Calculated properties

- MnSe in P63/mmc: hybrid DFT (HSE06) calculated energy band gap 2.13 eV; vs measured: MnSe (NaCl type, Fm-3m): band gap = 2.5 eV
- orthorhombic Ba<sub>5</sub>Sb<sub>4</sub> in Cmce: G0W0 with spin-orbit coupling calculated energy band gap 0.92 eV
- cubic Rh<sub>6</sub>Sc<sub>2</sub>P in Fm-3m: DFT (r2SCAN) calculated energy band gap 0.00 eV
- Cs2KSc3Hf2S10 in Cm: r2SCAN+rVV10 calculated energy band gap 1.97 eV
- cubic MgLi<sub>2</sub>H<sub>4</sub> in Fd-3m: hybrid DFT (HSE06) calculated energy band gap 4.94 eV
- cubic Ag<sub>7</sub>O<sub>8</sub> in Fm-3m: DFT (r2SCAN) calculated energy band gap 0.00 eV
- orthorhombic Zn<sub>2</sub>Nd in Imma: DFT (r2SCAN) (remark: 4f levels left out) calculated energy band gap 0.00 eV
- RbTl2Cr3O12 in C2/m: hybrid DFT (HSE06) calculated energy band gap 2.96 eV
- GeAsTe3 in R-3: hybrid DFT (HSE06) calculated energy band gap 0.67 eV
- trigonal Nb<sub>2</sub>MgCa<sub>3</sub>O<sub>9</sub> in P3c1: hybrid DFT (HSE06) calculated energy band gap 4.89 eV
- cubic VMnTl<sub>2</sub>Cl<sub>6</sub> in Fm-3m: r2SCAN+U+rVV10 calculated energy band gap 2.44 eV
- alpha-Al2O3 in R-3c: hybrid DFT (HSE06) calculated energy band gap 8.16 eV; vs measured: band gap = 8.8 eV